Li4Mo3O8 in C2 by r²SCAN+U -> computed Kane energy of the transition across the least direct gap 0.01 eV, computed height of the onset of absorption above the band gap 0.50 eV, birefringence at 589 nm 0.372, refractive index at 589 nm 2.33
orthorhombic magnesium orthosilicate (Mg2SiO4) in Pnma by a learned potential, at 300 K with vibrations, on a structure that the potential relaxed and DFT didn't -> volume at 300 K with vibrations by a learned potential 10.35 Å³ per atom; vs experiment: volume 10.33 Å³/atom (298 K, diffraction)
tetragonal FeMg30O32Pb in P4/mmm by r²SCAN+U -> volume 10 Å³ per atom
orthorhombic CaMg14NiO16 in Pmmm by r²SCAN+U -> shear modulus 125 GPa, Young's modulus 299 GPa
orthorhombic Ba4Cu2O9Sc2 in Fmmm by Boltzmann equation in r²SCAN+U (remark: without scattering by spins) -> ratio of the best direction's lattice thermal conductivity to the worst's at 300 K by the Boltzmann equation in r2SCAN+U 1.23, lattice thermal conductivity in its worst direction at 300 K by the Boltzmann equation in r2SCAN+U 2.79 W/(m K), mean lattice thermal conductivity at 300 K by the Boltzmann equation in r2SCAN+U 3.21 W/(m K), mean lattice thermal conductivity in r2SCAN+U at 300 K in grains of 50 nm 2.3 W/(m K)
orthorhombic Ga2O4Pb in Ama2 by r²SCAN+rVV10 -> density 6.55 g/cm³, energy above competing phases 20 meV/atom, cohesive energy 4.81 eV/atom
hexagonal calcium hydroxychloride (Ca(OH)Cl) in P63mc, (10-11) slab by r²SCAN+rVV10 (remark: perhaps lowered by a distortion) -> surface energy 0.7 J/m²
monoclinic IrO6Sr3 in P21/c by HSE06 -> free path beyond which half of the heat is carried at 300 K by the Boltzmann equation in HSE06 16.8 nm, share of the heat-carrying phonons' scattering that is by four-phonon collisions at 300 K by the Boltzmann equation in HSE06 15.0 %
Ti2Nb2C3 in R-3m, spin-orbit: if heavy by r2SCAN -> logarithmic mean energy of the phonons that couple in r2SCAN, with any correction for spin-orbit coupling 36.2 meV, product of λ and the phonons' mean square energy in r2SCAN, with any correction for spin-orbit coupling 631 meV², thermodynamic critical field at 0 K 0 mT
monoclinic AsIO5 in C2/c by HSE06 -> formation energy -0.4 eV per atom
tetragonal As4Hg2SiSn in I-4 by Boltzmann equation in r²SCAN (remark: without scattering by electrons) -> ratio of the best direction's lattice thermal conductivity to the worst's at 300 K by the Boltzmann equation in r2SCAN 1.07, lattice thermal conductivity in its worst direction at 300 K by the Boltzmann equation in r2SCAN 0.83 W/(m K), mean lattice thermal conductivity in r2SCAN at 300 K 0.871 W/(m K)
hexagonal Co3FeNb2 in P63/mmc by r2SCAN -> density 8.82 g/cm³, energy above competing phases 86 meV/atom, cohesive energy 5.36 eV/atom, states at Fermi level 1.11 per eV per atom
orthorhombic AsDyTe in Pnma, (210) slab by r²SCAN+rVV10 -> surface energy 1.0 J/m²
rhombohedral CaMgS2 in R-3m by derived from AMSET without the carriers' screening of phonons (r²SCAN's bands fitted to HSE06's, with spin-orbit coupling), and from the phonons' Boltzmann equation (r²SCAN+rVV10) -> peak figure of merit with electrons at 600 K for the lattice scaled from 300 K 0.092
rhombohedral boron monoselenide (BSe) in R-3m by r²SCAN+rVV10 -> shear modulus 40 GPa, Young's modulus 95 GPa
alpha-PbO2-type germanium dioxide by r2SCAN -> computed band gap 2.8 eV; vs experiment: GeO2 (rutile, P42/mnm): band gap 4.68 eV